| crystal | symmetry | case | method | remark | result | lab value |
|---|---|---|---|---|---|---|
| Sc$_{2}$BiCoO$_{6}$ | Cc | - | PBE+U | - | largest local spin magnetic moment μ$_{spin}$ 2.980 Bohr magnetons | - |
| NaSrCo$_{2}$F$_{7}$ | Imma | - | r2SCAN meta-GGA | - | largest local spin magnetic moment μ$_{spin}$ 2.760 Bohr magnetons | - |
| La11CrNi3Ge6 | Cm | - | DFT (PBE) | - | largest local spin magnetic moment μ$_{spin}$ 3.020 Bohr magnetons | - |
| NiP2O6 | P-31m | - | HSE03 | not the ground state | largest local spin magnetic moment μ$_{spin}$ 1.768 Bohr magnetons | - |
| NiHfO3 | R-3 | on the lattice of NiTiO3 | AM05 | - | largest local spin magnetic moment μ$_{spin}$ 1.525 Bohr magnetons | - |
| Fe$_{3}$NiSi | P2$_{1}$3 | - | DFT (PBE) | - | largest local spin magnetic moment μ$_{spin}$ 2.290 Bohr magnetons | - |
| Li$_{2}$FeGe$_{2}$O$_{6}$ | Fdd2 | - | PBE+U | - | largest local spin magnetic moment μ$_{spin}$ 3.720 Bohr magnetons | - |
| Cu$_{2}$Cr$_{2}$V$_{2}$O$_{11}$ | C2/m | - | r2SCAN meta-GGA | - | largest local spin magnetic moment μ$_{spin}$ 1.740 Bohr magnetons | - |
| LiFeP$_{2}$O$_{7}$ | P2$_{1}$ | - | DFT (PBEsol) | not the ground state | largest local spin magnetic moment μ$_{spin}$ 3.986 Bohr magnetons | ordered moment = 4.6 μB (for Fe, at 1.5 K) |
| MnBO$_{3}$ | R-3 | - | BLYP | - | largest local spin magnetic moment μ$_{spin}$ 4.139 Bohr magnetons | - |
| VMnP2S6 | C2 | - | rVV10 | - | largest local spin magnetic moment μ$_{spin}$ 4.050 Bohr magnetons | - |
| PrBi$_{2}$O$_{4}$Br | P4/mmm | - | PBE+U | - | largest local spin magnetic moment μ$_{spin}$ 1.907 Bohr magnetons | - |
| Ca$_{2}$FeSbO$_{6}$ | P2$_{1}$/m | - | HSE03 | not the ground state | largest local spin magnetic moment μ$_{spin}$ 4.231 Bohr magnetons | - |
| KCrSe$_{2}$ | R3m | - | DFT (PBEsol) | - | largest local spin magnetic moment μ$_{spin}$ 2.983 Bohr magnetons | - |
| BaFeF$_{4}$ | Cmc2$_{1}$ | FM state | WC | - | largest local spin magnetic moment μ$_{spin}$ 3.622 Bohr magnetons | BaFeF4 (Cmc21): ordered moment = 4.2 μB (for Fe) |
| Li$_{2}$MnV$_{3}$O$_{8}$ | R3m | - | PBE+U | - | largest local spin magnetic moment μ$_{spin}$ 4.529 Bohr magnetons | - |
| LuV$_{3}$O$_{9}$ | P2$_{1}$/m | - | PBE+U | - | largest local spin magnetic moment μ$_{spin}$ 0.000 Bohr magnetons | - |
| CsNaMnH$_{6}$ | F-43m | - | DFT (PBE) | - | largest local spin magnetic moment μ$_{spin}$ 2.995 Bohr magnetons | - |
| Ca$_{3}$Mn$_{2}$O$_{7}$ | Cmcm | - | DFT-LDA | - | largest local spin magnetic moment μ$_{spin}$ 2.783 Bohr magnetons | - |
| PtFe4O5 | P2/m | - | PBE+U | - | largest local spin magnetic moment μ$_{spin}$ 3.720 Bohr magnetons | - |
| MnGa | Pm-3m | same cell size and shape as MnNi | r2SCAN meta-GGA | - | largest local spin magnetic moment μ$_{spin}$ 3.038 Bohr magnetons | - |
| BaSr2Mn6O12 | P3 | - | PBE+U | - | largest local spin magnetic moment μ$_{spin}$ 4.010 Bohr magnetons | - |
| MgCr$_{2}$Nb$_{2}$O$_{9}$ | Cmc2$_{1}$ | - | r2SCAN meta-GGA | - | largest local spin magnetic moment μ$_{spin}$ 2.900 Bohr magnetons | - |
| KFeTe$_{2}$ | C2/c | +3% isotropic strain within the (010) plane | PBE+U | - | largest local spin magnetic moment μ$_{spin}$ 3.531 Bohr magnetons | - |
| Mn$_{3}$NiGe$_{2}$O$_{8}$ | Imma | - | PBE+U | - | largest local spin magnetic moment μ$_{spin}$ 4.620 Bohr magnetons | - |
| SnCu$_{3}$O$_{4}$ | P2/m | at p = 1.5 GPa | r2SCAN meta-GGA | - | largest local spin magnetic moment μ$_{spin}$ 0.620 Bohr magnetons | - |
| rhombohedral CrBr$_{3}$ | - | - | optB86b-vdW | - | largest local spin magnetic moment μ$_{spin}$ 2.994 Bohr magnetons | ordered moment = 2.74 μB (rhombohedral layered, for Cr, 6 K, neutron powder diffraction) |
| Sr2FeO3F | P4/nmm | spins alternating (001) planes | DFT (PBEsol) | - | largest local spin magnetic moment μ$_{spin}$ 3.408 Bohr magnetons; ΔE relative to the FM-initialized calculation 3.02 meV per Fe atom | - |
| BaNi$_{2}$P$_{2}$O$_{8}$ | R-3 | - | PW91 | - | largest local spin magnetic moment μ$_{spin}$ 1.567 Bohr magnetons | ordered moment = 2 μB (for Ni, 4.2 K, neutron diffraction) |
| wolframite-type MnReO$_{4}$ | P2/c | - | PBE+U | - | largest local spin magnetic moment μ$_{spin}$ 4.560 Bohr magnetons | - |
| cubic BaFeO$_{3}$ | Pm-3m | - | DFT (PBEsol) | doubtful: the k-mesh, or the interpolation on it, may be too coarse | largest local spin magnetic moment μ$_{spin}$ 2.798 Bohr magnetons | - |
| Lu$_{3}$Co$_{6}$Ni$_{2}$Ga | P6$_{3}$/mmc | - | DFT (PBE) | - | largest local spin magnetic moment μ$_{spin}$ 1.190 Bohr magnetons | - |